Calculated properties

Compound  Symmetry  System  Theory  Remark  Result  lab value
Gd₃Au₃As₄  I4̄3d  -  PBE+U  -  maximum atom-resolved spin moment 6.900 μB  -
InB₃N₂As₂  R3m  under 12 GPa  DFT-PBEsol  -  relative volume change -6.987 %  -
BaSrSnTiO₆  Pmmm  ε_[001] = +0.5%, uniaxial  SevenNet-0 (machine-learned potential)  -  atomic volume 14 A^3/atom  -
monoclinic CuF2  P21/c  -  DFT-PBE  not the ground state  unit cell dimension a 3.342 Å; b-axis length 4.617 Å; unit-cell parameter c 5.413 Å; calculated density 4.676 g/cm3; mean distance to the closest neighbouring atom 1.953 Å; β (conventional cell) 120.3 degrees  a = 3.294, b = 4.568, c = 5.358 Å (4.2 K, neutron powder diffraction, on the paper's own axes), density 4.85 g/cm³
Ta₃NbO₁₀  Pm  +3.6% (001) biaxial strain  DFT (LDA)  -  unit cell dimension a 5.824 Å; b-axis length 3.648 Å; unit-cell parameter c 11.83 Å; calculated density 5.258 g/cm3; mean distance to the closest neighbouring atom 1.849 Å; minimum first-shell distance around Ta 1.801 Å  -
monoclinic LaNbO₄  -  +1.5% (001) biaxial strain  DFT-PBEsol  -  unit cell dimension a 7.350 Å; b-axis length 11.58 Å; unit-cell parameter c 5.185 Å; calculated density 5.943 g/cm3; mean distance to the closest neighbouring atom 1.972 Å; minimum first-shell distance around O 1.855 Å  LaNbO4 (C2/c): a = 7.358, b = 11.538, c = 5.213 Å (single crystal, single-crystal X-ray diffraction, on the paper's own axes); unstrained LaNbO4 (monoclinic, C2/c): density 5.906 g/cm³ (powder, X-ray density, XRD unit cell)
SrC₂N₂Se₂  C2/c  cell parameters taken from SrC₂N₂S₂  HSE06@PBE  -  calculated Eg 4.3 eV  -
CdF2  -  sheet  DFT-HSE06  -  electron affinity (EA) 4.4 eV  -
β-Si3N4  P63/m  +1.5% biaxial strain in the (11-20) plane  DFT-PBEsol  -  direction-averaged hole mass mh (harmonic mean) 0.998 m₀; E_strained − E_unstrained 6.642 meV/atom; direction-averaged in-plane stress σip (positive for tension) 6.806 GPa  -
ScSbSe₂Te  R3m  -  MACE-MPA-0+D3(BJ) (machine-learned potential)  -  bulk elastic modulus 33 GPa  -
SiSn  R3m  -  optB88-vdW  doubtful: the gap is so narrow that the bands may be inverted  conduction-band effective mass 0.12 m₀  -
AgAlPCl  R3m  -  PBE+D3(BJ)  -  ΔEf -0.4 eV per atom  -
BaSrZr₂O₆  P4/mmm  -  DFT-PBEsol  -  conduction-band effective mass 0.48 m₀  -
Ta3Nb3C2As4  P-3m1  -  DFT-r2SCAN  -  DOS within ~0.4 eV of EF 0.661 states/eV per atom  -
InCuSe  Pma2  -  rVV10  -  calculated density 5.753 g/cm3; mean distance to the closest neighbouring atom 2.506 Å; unit cell dimension a 7.590 Å; b-axis length 4.099 Å; unit-cell parameter c 9.548 Å; mean first-shell distance at the Se site 2.377 Å  -
CdAs₂O₆  P3̄1m  -1.5% (0001) biaxial strain  DFT-PBEsol  -  lowest zone-center optical phonon frequency (negative if imaginary) 134.4 cm-1; orientationally averaged electronic relative permittivity εr,∞ 4.072; zero-frequency electronic refractive index (directional average) 2.018; extraordinary minus ordinary refractive index -0.140  -
Ca2SnO4  Pbam  -  PET-MAD-S 1.6+D3(BJ) (machine-learned potential)  -  atomic volume 13 A^3/atom  volume 13.02 Å³/atom (diffraction)
Y₂CoAl₈  P4/mmm  -  DFT (LDA)  doubtful: it includes the strain energy of another functional's geometry  ΔEf -0.5 eV per atom  -
HfZrSe₄  R3̄m  -  DFT-PBEsol  -  atomic volume 21 A^3/atom  -
PbCaSb₄O₁₂  P3̄1m  -  DFT-PBEsol  doubtful  direction-averaged hole mass mh (harmonic mean) 2.887 m₀  -
RuCoPtSi6  P-3m1  P-3m1 order with 33% unlike pairs  PET-OMat-S (machine-learned potential)  -  ΔEf -0.4 eV per atom  -
Co  Fm-3m  -1% uniaxial strain along [110]  PW91  -  DOS within ~0.2 eV of EF 1.124 states/eV per atom; mean Fermi speed 3.789 10⁵ m/s; spin polarization near EF -73.54 %; maximum atom-resolved spin moment 1.668 μB  Co (cubic close-packed (fcc), nanocrystalline, Fm-3m): ordered moment 1.8 μB (film, 21.6 nm, for Co, 300 K, SQUID magnetometry)
Sc₂Fe₃In₉  Ama2  -  DFT-PBE  -  unit cell dimension a 10.20 Å; b-axis length 8.152 Å; unit-cell parameter c 13.91 Å  -
BaSrCu₂O₄  Amm2  ε_[100] = -0.8%, uniaxial  DFT-PBEsol  -  DOS within ~0.2 eV of EF 0.181 states/eV per atom  -
HfCo₆Ge₆  P6/mmm  +1.2% (0001) biaxial strain  DFT-PBEsol  -  DOS within ~0.4 eV of EF 0.716 states/eV per atom; E_strained − E_unstrained 3.927 meV/atom; direction-averaged in-plane stress σip (positive for tension) 4.119 GPa  -
Nb4VSe8  P63/mmc  -  DFT (LDA)  -  DOS within ~0.4 eV of EF 0.450 states/eV per atom; spin polarization near EF 31.49 %; maximum atom-resolved spin moment 1.681 μB  -
PtNiGeSi  Pm  under 15 GPa  WC  -  atomic volume 13 A^3/atom  -
ReTeMoO₉  Amm2  -  DFT-r2SCAN  doubtful  DOS within ~0.4 eV of EF 0.041 states/eV per atom  -
YScIn₂N₄  Cm  -1% (100) biaxial strain  DFT (LDA)  -  atomic volume 12 A^3/atom  -
B1 AlAs  -  -  DFT-PBEsol  -  bulk elastic modulus 90 GPa  AlAs (zincblende, F-43m): bulk modulus 77 GPa
Pb₂TeS  P4/mmm  strained +1.8% in shear between [110] and [001]  DFT-PBE  -  mean distance to the closest neighbouring atom 3.160 Å; minimum first-shell distance around S 3.160 Å; longest S–X distance (X = first-shell neighbor) 3.160 Å  -
AuCu3-type LaSn₃  -  -  DFT-r2SCAN  doubtful  DOS within ~0.2 eV of EF 0.562 states/eV per atom  -